Task: estimate the r2SCAN result for moganite (SiO₂).
Answer: average volume per atom 12.6 Å³ per atom
Experimentally, it has a volume of 12.67 Å³/atom (298 K, diffraction).

Q: What does PET-OMat-S (machine-learned potential) give for TaTiSi₄ (space group F222, orthorhombic)?
A: The average volume per atom is 14.4 Å³ per atom.

Q: What does Stillinger-Weber (force field) give for ZnTe?
A: The average volume per atom is 28.4 Å³ per atom.
In the lab, it shows a volume of 28.22 Å³/atom (diffraction).

Q: What does PET-MAD-S 1.6 (machine-learned potential) give for ordered Sn₀.₁₂₅Si₀.₈₇₅ (space group Fmm2, orthorhombic)?
A: The average volume per atom is 21.7 Å³ per atom.

Q: What does PBE give for SnSi₂Ge₃ (space group I-4m2, tetragonal)?
A: The average volume per atom is 24.4 Å³ per atom.

Task: estimate the MACE-MPA-0 (machine-learned potential) result for FeNiS₄ (space group P2/m, monoclinic).
Answer: average volume per atom 14.0 Å³ per atom

Q: What does EAM (force field) give for Au₅Ag (space group C2/m, monoclinic)?
A: The average volume per atom is 16.9 Å³ per atom.

Task: estimate the rigid-ion Morse (force field) result for Ba₂SrSn₃O₉ (space group P-3m1, trigonal).
Answer: average volume per atom 13.9 Å³ per atom

Q: What does PET-MAD-S 1.6 (machine-learned potential) give for Mg6SeSTe4 (space group C2/m)?
A: The average volume per atom is 23.9 Å³ per atom.

Task: estimate the SevenNet-l3i5 (machine-learned potential) result for ordered Sn₀.₅Ge₀.₅HfO₄ (space group Imm2, orthorhombic).
Answer: average volume per atom 12.0 Å³ per atom

Q: What does rigid-ion Morse (force field) give for Si₂GeO₆ (space group C222, orthorhombic)?
A: The average volume per atom is 14.9 Å³ per atom.

Task: estimate the PBE+D3(BJ) result for Hf₂ZrSe₃Te₃ (space group Cm, monoclinic).
Answer: average volume per atom 26.5 Å³ per atom

Task: estimate the MACE-MPA-0 (machine-learned potential) result for IrNiSi₂ (space group Pmn2₁, orthorhombic).
Answer: average volume per atom 13.4 Å³ per atom

Task: estimate the PBE result for Ge₆Si (space group C2/m, monoclinic).
Answer: average volume per atom 23.3 Å³ per atom

Q: What does LAK give for Pd?
A: The average volume per atom is 16.3 Å³ per atom.
In the lab, Pd (Fm-3m) shows a volume of 14.75 Å³/atom (diffraction).

Task: estimate the rigid-ion Morse (force field) result for SrCu₂O₂ (space group I4₁/amd, tetragonal) (remark: doubtful: it relaxed to a cell whose proportions differ from the given one's by over 8%).
Answer: average volume per atom 13.7 Å³ per atom

Task: estimate the PET-MAD-S 1.6 (machine-learned potential) result for V₃Bi₂ (space group R-3m, rhombohedral).
Answer: average volume per atom 19.4 Å³ per atom

Task: estimate the PBEsol result for Ta₂Nb₂C₃ (space group R3m, rhombohedral).
Answer: average volume per atom 12.2 Å³ per atom

Q: What does PET-MAD-S 1.6 (machine-learned potential) give for AgAuIn₂N₂I₂ (space group C2, monoclinic)?
A: The average volume per atom is 24.3 Å³ per atom.

Task: estimate the PBEsol result for SiC2 (space group P-3m1).
Answer: average volume per atom 9.1 Å³ per atom

Task: estimate the LDA result for ordered InGa₀.₅Al₀.₅O₃ (space group R3, rhombohedral).
Answer: average volume per atom 10.5 Å³ per atom

Task: estimate the PET-OMat-S (machine-learned potential) result for Ta₂Nb₂CN₃ (space group P3m1, trigonal).
Answer: average volume per atom 11.2 Å³ per atom

Q: What does WC give for YInAsBr₃ (space group Pmmm, orthorhombic)?
A: The average volume per atom is 30.4 Å³ per atom.

Q: What does PBEsol give for AlB₂N₂P (space group Imm2, orthorhombic)?
A: The average volume per atom is 9.0 Å³ per atom.

Q: What does PET-MAD-S 1.6 (machine-learned potential) give for SnSi3 (space group Fmm2)?
A: The average volume per atom is 24.8 Å³ per atom.

Task: estimate the MACE-MPA-0+D3(BJ) (machine-learned potential) result for In₂Ga₃AlSb₅As (space group Cm, monoclinic).
Answer: average volume per atom 29.6 Å³ per atom

Q: What does PET-MAD-S 1.6 (machine-learned potential) give for Na₂HgSn (space group F-43m, cubic)?
A: The average volume per atom is 23.7 Å³ per atom.

Task: estimate the PET-OMat-S (machine-learned potential) result for Co₂Pd (space group P-3m1, trigonal).
Answer: average volume per atom 12.6 Å³ per atom

Task: estimate the CHGNet 0.3.0 (machine-learned potential) result for Sr₂Pt₂Cd (space group Immm, orthorhombic).
Answer: average volume per atom 25.4 Å³ per atom
As measured, it has a volume of 24.86 Å³/atom (293 K, diffraction).

Task: estimate the r2SCAN result for ScGaO3 (space group R3c).
Answer: average volume per atom 10.6 Å³ per atom

Q: What does LDA give for PdZn (space group R-3m, rhombohedral)?
A: The average volume per atom is 13.7 Å³ per atom.
In the lab, PdZn (P4/mmm) shows a volume of 14.06 Å³/atom (diffraction).

Q: What does SevenNet-0+D3(BJ) (machine-learned potential) give for SrGaGeH (space group P3m1, trigonal)?
A: The average volume per atom is 18.7 Å³ per atom.